Computed values

Within r2SCAN meta-GGA, RuAl intermetallic (P$\bar{6}$m2) is found to have a room-temperature resistivity of 3.9 μΩ cm. As measured, RuAl (Pm-3m) has a resistivity of 14.3 μΩ cm (polycrystal, 300 K, van der Pauw).

AgMo$_{3}$ intermetallic (P4/mmm) was studied in PET-OMat-S (machine-learned potential), where its formation energy per atom equals 0.43 eV/atom.

Within r2SCAN+D4, GaAlP2 (P3m1) is found to have a min. optical phonon freq. at Γ (imag. as negative) of 100.8 1/cm.

Rh$_{3}$Ag intermetallic (P4/mmm) was studied in DFT (PBE), where its volume per atom equals 14.9 Å^3/atom.

Within DFT (PBEsol), the tantalum molybdenum nitride TaMo$_{3}$N$_{4}$ (P$\bar{6}$m2) is found to have a room-temperature resistivity of 32.6 μΩ cm.

Within DFT (PBEsol), hcp Sc (P63/mmc) is found to have a density of electronic states g(E) within roughly 0.2 eV on either side of the Fermi level of 1.940 states/eV per atom, a modulus of rigidity (Hill average) of 34.51 GPa, an E$_{VRH}$ of 86.21 GPa, a C$_{11}$ of 106.9 GPa, a C$_{12}$ of 38.78 GPa and a C$_{13}$ of 29.61 GPa. Measurements on it find a shear modulus of 29.1 GPa (hexagonal), a Young's modulus of 75.2 GPa (α, hcp, 300 K), a C11 of 99.3 GPa (hcp, single crystal, 298 K), a C12 of 39.7 GPa (single crystal) and a C13 of 29.4 GPa (single crystal).

the barium calcium sulfide Ba$_{3}$CaS$_{4}$ (Pm$\bar{3}$m) was studied in PET-OMAD-S (machine-learned potential), where its formation energy per atom equals -2.06 eV/atom.

the indium gallium nitride In$_{3}$GaN$_{4}$ (R$\bar{3}$m) was studied in WC (remark: doubtful: the gap is so narrow that the bands may be inverted), where its effective mass of electrons equals 0.08 mₑ.

body-centered cubic Li was studied in PET-OMAD-S (machine-learned potential), where its volume per atom equals 20.2 Å^3/atom. In the lab, Li (Im-3m) shows a volume of 21.05 Å³/atom (20 K, diffraction).

HfTaCu$_{2}$ intermetallic (P$\bar{6}$m2) was studied in r2SCAN+SOC, where its density of electronic states g(E) within roughly 0.2 eV on either side of the Fermi level equals 0.804 states/eV per atom and its average v$_{F}$ equals 2.928 10⁵ m/s.

the indium aluminum phosphide InAl$_{3}$P$_{4}$ (I$\bar{4}$2m) was studied in HSE06@PBE, where its theoretical electronic band gap equals 2.37 eV.

Within r2SCAN meta-GGA, TiTa$_{2}$Al intermetallic (P4/mmm) (in the unit cell of TiW$_{2}$Al) is found to have a ρλ perpendicular to the c-axis of 9.051 10⁻¹⁶ Ω m² and a c-axis resistivity scaling figure of merit (ρ$_{0λ}$) of 7.389 10⁻¹⁶ Ω m².

Within DFT (PBEsol), TiNbCAs (P4/mmm) is found to have a formation energy per atom of -0.26 eV/atom.

zinc blende AlAs (F$\bar{4}$3m) was studied in PBE+D3(BJ), where its effective mass of electrons equals 0.31 mₑ. When AlAs (F-43m) is measured, the electron mass is 0.71 m_e (density-of-states, X minimum).

Within DFT (PBEsol), MgCNi$_{3}$ (Pm$\bar{3}$m) ((001) plane strained biaxially by +2%) is found to have a density of electronic states g(E) within roughly 0.2 eV on either side of the Fermi level of 0.869 states/eV per atom, an unscreened plasma energy averaged over polarisation directions of 3.266 eV, an unscreened plasma energy in the basal plane of 3.275 eV, a c-axis unscreened plasma energy of 3.247 eV, a directionally averaged resistivity–mean free path product of 11.44 10⁻¹⁶ Ω m² and a ρλ perpendicular to the c-axis of 11.29 10⁻¹⁶ Ω m². In the lab, unstrained MgCNi3 (Pm-3m) shows a plasma energy of 2.11 eV (polycrystal, 300 K, Drude-Lorentz fit to infrared conductivity).

C40 CrSi$_{2}$ (P6$_{2}$22) was studied in DFT-LDA, where its volume per atom equals 11.3 Å^3/atom. When CrSi2 (P6222) is measured, the volume is 12.02 Å³/atom (diffraction).

Within DFT (PBEsol), Ga$_{3}$BP$_{4}$ (P$\bar{4}$3m) is found to have a B$_{0}$ of 99 GPa.

the cadmium mercury telluride CdHgTe$_{2}$ (P$\bar{4}$m2) was studied in PET-OMAD-S (machine-learned potential), where its B$_{0}$ equals 39 GPa.

Within GLLB-SC, CaCP2 (R-3m) is found to have an effective mass of electrons of 0.89 mₑ.

Within PET-OMat-S (machine-learned potential), the cadmium zinc sulfide CdZn$_{2}$S$_{3}$ (I$\bar{4}$m2) is found to have an average κ$_{L}$ at 300 K of 12.77 W/(m K), a lattice thermal conductivity perpendicular to the c axis at 300 K of 13.72 W/(m K) and a mean κ$_{lat}$ of the monoisotopic crystal at T = 300 K of 13.54 W/(m K).

Within GW (G0W0@PBEsol), antifluorite Rb$_{2}$Se (1 GPa) is found to have a theoretical electronic band gap of 3.47 eV.

LaCu$_{2}$ intermetallic (P6/mmm) was studied in r2SCAN meta-GGA, where its lattice constant a equals 4.301 angstrom, its c-axis lattice parameter equals 3.861 angstrom, its crystal density equals 7.141 g/cm^3 and its nearest-neighbor distance averaged over all atoms equals 2.704 angstrom. As measured, it has a = 4.346, c = 3.82 Å (300 K, powder X-ray diffraction).

Within DFT (PBEsol), Pt2Si (I4/mmm) (-1.5% biaxial strain in the (001) plane) is found to have a min. optical phonon freq. at Γ (imag. as negative) of 127.8 1/cm, a phonon-limited basal-plane resistivity at 300 K of 4.548 μΩ cm, a ρ$_{c}$ (phonon-limited, 300 K) of 3.347 μΩ cm, a λ$_{ep}$ of 0.234 and a mean free path of electrons at 300 K of 34.39 nm. In the lab, Pt2Si (I4/mmm) shows a resistivity of 35.2 μΩ cm (film, 295 K, four-point probe).

Within DFT (PBEsol), KTaO3 (Pm-3m) (remark: doubtful) is found to have an average κ$_{L}$ at 300 K of 13.84 W/(m K) and a mean κ$_{lat}$ of the monoisotopic crystal at T = 300 K of 13.92 W/(m K). As measured, KTaO3 (Pm-3m) has a thermal conductivity of 13.4 W/(m K) (300 K, 3-omega).